formula, space group, case, method, remark, result, experiment
Al2 Ge1 O7 Si1, Cc, "neutral V_O (site 4 of 7), 44-atom supercell", DD-r2SCANH, -, calculated widest gap in the density of states around E_F 7.144 eV; calculated electronic gap between occupied and empty levels 7.144 eV, -
Cs3 Ir1 O4, I4/mmm, -, r2SCAN meta-GGA, -, calculated widest gap in the density of states around E_F 0.611 eV; calculated electronic gap between occupied and empty levels 0.429 eV, -
ordered GeS0.375Te0.625, Cm, -, mTASK, -, calculated widest gap in the density of states around E_F 0.760 eV; calculated electronic gap between occupied and empty levels 0.760 eV, -
cubic In2Ge2O7, -, "Si_Ge, substituted fraction x = 1/8", DFT (PBEsol), -, calculated widest gap in the density of states around E_F 1.320 eV; calculated electronic gap between occupied and empty levels 1.320 eV, undoped In2Ge2O7 (C2/m): band gap 4.43 eV
NaCaLaF6, P3, "Y substituting for La, 1 in 6", DFT (PBEsol), -, calculated widest gap in the density of states around E_F 6.715 eV; calculated electronic gap between occupied and empty levels 6.715 eV, -
Ga1 O4 V1, Cmcm, -, DD-r2SCANH, -, calculated widest gap in the density of states around E_F 5.773 eV; calculated electronic gap between occupied and empty levels 5.773 eV, -
Ruddlesden–Popper Sr3Ti2O7, -, -, GW (G0W0@HSE06), -, calculated widest gap in the density of states around E_F 3.798 eV; calculated electronic gap between occupied and empty levels 3.798 eV, "band gap 3.44 eV (powder, 295 K, diffuse reflectance)"
Cl2 H8 Mn1 N4, C2/m, "neutral V_Cl, 45-atom supercell", GW (G0W0@r2SCAN), doubtful, calculated widest gap in the density of states around E_F 1.755 eV, -
BaScAuS3, Cmcm, -, HSE06 hybrid DFT, -, calculated widest gap in the density of states around E_F 2.025 eV; calculated electronic gap between occupied and empty levels 2.025 eV, -
Cd2 Se4 Sn1, I-4, "substitutional vanadium impurity at the Sn site, substituted fraction x = 1/5", HSE06 hybrid DFT, doubtful, calculated widest gap in the density of states around E_F 1.671 eV, -
Li8 N2 Te1, I41md, "As_N, substituted fraction x = 1/8", optB88-vdW, -, calculated widest gap in the density of states around E_F 2.020 eV; calculated electronic gap between occupied and empty levels 2.020 eV, -
Al1 Ba2 Nb1 O6, Fm-3m, "Bi_Nb, substituted fraction x = 1/4", TM, -, calculated widest gap in the density of states around E_F 1.818 eV; calculated electronic gap between occupied and empty levels 1.818 eV, -
As1 Fe1 O4, P-1, "Mn_Fe, substituted fraction x = 1/10", HSE06 hybrid DFT, -, calculated widest gap in the density of states around E_F 3.364 eV; calculated electronic gap between occupied and empty levels 3.364 eV; total spin moment m_s of the cell 1 μB; max. atomic spin moment m_s 4.087 μB, -
Cu2HfS2Se, P-1, -, TASK, -, calculated widest gap in the density of states around E_F 1.273 eV; calculated electronic gap between occupied and empty levels 1.273 eV, -
Cd3 Mg1 Te5 Zn1, Cm, "neutral Zn_Cd (site 1 of 3), 30-atom supercell", PBE0@PBE, -, calculated widest gap in the density of states around E_F 2.312 eV; calculated electronic gap between occupied and empty levels 2.312 eV, -
Bi2O2Se, I4/mmm, "Si substituting for Se, 1 in 5", HISS, -, calculated widest gap in the density of states around E_F 0.665 eV; calculated electronic gap between occupied and empty levels 0.665 eV; total spin moment m_s of the cell 2 μB; max. atomic spin moment m_s 0.991 μB, -